Calculated properties

crystal; space group; case; theory; remark; result; observed
CO; P2₁3; -; rev-vdW-DF2; -; computed min. direct gap 5.811 eV; -
NbMo₂Si₆; C222; -1% isotropic strain within the (001) plane; SevenNet-0 (machine-learned potential); -; lowest zone-center optical phonon frequency (negative if imaginary) 97.21 cm⁻¹; -
RbO₂Cl; Cmcm; -; r2SCAN; -; "density 3.168 g/cm³; average nearest-neighbour interatomic distance 1.918 angstrom; a-axis length 6.344 angstrom; cell length b 6.465 angstrom; lattice parameter c 7.817 angstrom; average of the 8 shortest interatomic distances from the Rb site 3.043 angstrom"; -
W₂SnP; P4mm; -; PBEsol; without LO-TO splitting; highest Γ-point phonon frequency 344 cm⁻¹; -
Zn₄SSe₃; Cm; -1% isotropic strain within the (001) plane; PET-OMAD-S (machine-learned potential); -; "energy difference ΔE with respect to the unstrained lattice 1.322 meV atom⁻¹; mean in-plane stress (negative in compression) -0.999 GPa"; -
chalcopyrite MgSiP₂; -; uniaxial strain ε = +2% along [100]; PBEsol; -; V/N 20.8 Å³ per atom; unstrained MgSiP2 (I-42d): volume 20.65 Å³/atom (diffraction)
Ag₂CdGeSe₂S₂; P1; -; r2SCAN; -; lowest zone-center optical phonon frequency (negative if imaginary) 22.51 cm⁻¹; -
MgSnN₂; I-42d; uniaxial strain ε = +2% along [100]; HSE06; -; computed min. direct gap 2.135 eV; unstrained MgSnN2 (alloy, Fm-3m): band gap 2.3 eV
CsKH2; R3m; on the lattice of RbKH2; r2SCAN; -; static k value 6.6; -
BaCaNi; P21/m; -; PBEsol; -; lowest zone-center optical phonon frequency (negative if imaginary) 50.69 cm⁻¹; -
Y₂Ni₂Te; P-6m2; +1% isotropic strain within the (0001) plane; r2SCAN; without LO-TO splitting; highest Γ-point phonon frequency 225 cm⁻¹; -
TaRu2In; Fm-3m; -; r2SCAN; -; ΔEf -0.43 eV/atom; -